Calculated properties

Crystal; Symmetry; Functional; Calculated Eg [eV]; measured
lithium metagermanate; C2/m, no. 12; evGW0; 7.51; Li2GeO3 (Cmc21): optical gap 6.0 eV